Simulation summary

AgAu4Sn (C2/m) | r²SCAN | ΔHf -0.04 eV/atom
MgCd6S3Te4 (R3m), neutral Cd vacancy (site 3 of 6), 42-atom cell | r2SCAN+D3(BJ) (remark: doubtful: the moment doesn't fit the electron count, so bands are partly filled on this k-mesh) | calculated max. energy gap near EF 0.463 eV | calculated gap between the highest occupied and lowest unoccupied levels 0.000 eV
RbNa5As2 (Immm), neutral As vacancy, 32-atom cell | Hartree-Fock | maximum local spin moment 0.027 Bohr magnetons
LiBaInCl₆ (P312, trigonal), neutral Cl self-interstitial, 27-site supercell, all Δμ = 0 relative to the elemental phases | WC (remark: doubtful: it includes the strain energy of another functional's geometry) | E_f 0.35 eV
MgIrZn₂ (I4̄m2, tetragonal), (100) surface, 5.6 Å slab | r²SCAN | surface energy σ 1.46 J m-2
SnGeSe3 (P21/c), sheet, 2 layers | HSE06 | valence band maximum below the vacuum level 5.56 eV
Ta5WC6 (C2/m), neutral Ta vacancy (site 3 of 3), 36-atom cell, from the pure elements | r2SCAN+SOC (remark: doubtful) | E_f 2.99 eV
ScHfN₂ (R3̄m, rhombohedral), (112̄0) surface, 6.3 Å slab | r²SCAN | surface energy σ 3.12 J m-2
Y₅Ge₃ (P6₃/mcm, hexagonal), neutral Xe interstitial, 32 atoms/cell | r²SCAN | max. displacement of host atoms 0.355 angstrom
chalcopyrite copper gallium ditelluride, Cd at the Cu position, 1 out of 10 | HSE06 | calculated max. energy gap near EF 1.151 eV | calculated gap between the highest occupied and lowest unoccupied levels 0.000 eV; vs expt.: undoped CuGaTe2 (I-42d): band gap = 1.24 eV (at about 300 K)
PtPd₅As (P4/mmm, tetragonal), Si at the As position, 1 out of 4 | HSE06 | DOS within ~0.4 eV of EF 0.411 states/eV per atom
Fe₃Ir (R3̄m, rhombohedral) | r2SCAN+rVV10 | DOS within ~0.4 eV of EF 0.471 states/eV per atom | spin polarization around the Fermi energy -23.36 % | maximum local spin moment 2.993 Bohr magnetons
CuSbSe (P2₁3, cubic), Mn at the Sb position, 1 out of 8 | r²SCAN | DOS within ~0.4 eV of EF 0.378 states/eV per atom | spin polarization around the Fermi energy -1.76 % | total spin magnetic moment of the cell 4.812 Bohr magnetons | maximum local spin moment 4.496 Bohr magnetons
TiMnRh₂ (P4/mmm, tetragonal), neutral Ti monovacancy, 32-site supercell, all Δμ = 0 relative to the elemental phases | PBEsol | E_f 3.21 eV
HfTi₂Te₆ (P3̄1m, trigonal), 2D slab, 4-layer-thick film | rVV10 | DOS within ~0.2 eV of EF 0.489 states/eV per atom
M'-yttrium orthotantalate (P2/c, monoclinic), Se at the O position (4-fold site), 6.25% Se-doped | r2SCAN+D3(BJ) | calculated max. energy gap near EF 3.686 eV | calculated gap between the highest occupied and lowest unoccupied levels 3.686 eV; vs expt.: YTaO4 (P2/c): optical gap = 5.1 eV (at an unstated temperature, from absorption and luminescence, on a powder)
Rb₂AgAsS₄ (P1̄, triclinic), neutral Rb monovacancy (8-fold site), 32-site supercell, all Δμ = 0 relative to the elemental phases | r²SCAN | E_f 3.79 eV
aluminium nitride (P4₂/mnm, tetragonal), (110) surface, 13.1 Å slab | AM05 | CBM depth below vacuum 3.17 eV; vs expt.: AlN (P63mc): electron affinity = 1.9 eV
Ti₂V₂C₃N (R3̄m, rhombohedral), (112̄0) surface, 4.4 Å slab | HSE06 | DOS within ~0.2 eV of EF 0.323 states/eV per atom
RuNbO4 (P-421m) | HISS | DOS within ~0.4 eV of EF 0.250 states/eV per atom
SrAuZn3 (I4mm) | HISS | DOS within ~0.2 eV of EF 0.441 states/eV per atom
Cu₈Se (I4/mmm, tetragonal) | r²SCAN | ΔHf 0.05 eV/atom
Rb2LiAlH6 (P-3m1) | B3PW91 | calculated max. energy gap near EF 4.022 eV | calculated gap between the highest occupied and lowest unoccupied levels 4.022 eV
Ti₂TaNbC₄ (I4/mmm, tetragonal), Si at the C position (next to 2 Nb, 2 Ta and 2 Ti), 1 out of 16 | MS1 | DOS within ~0.4 eV of EF 0.297 states/eV per atom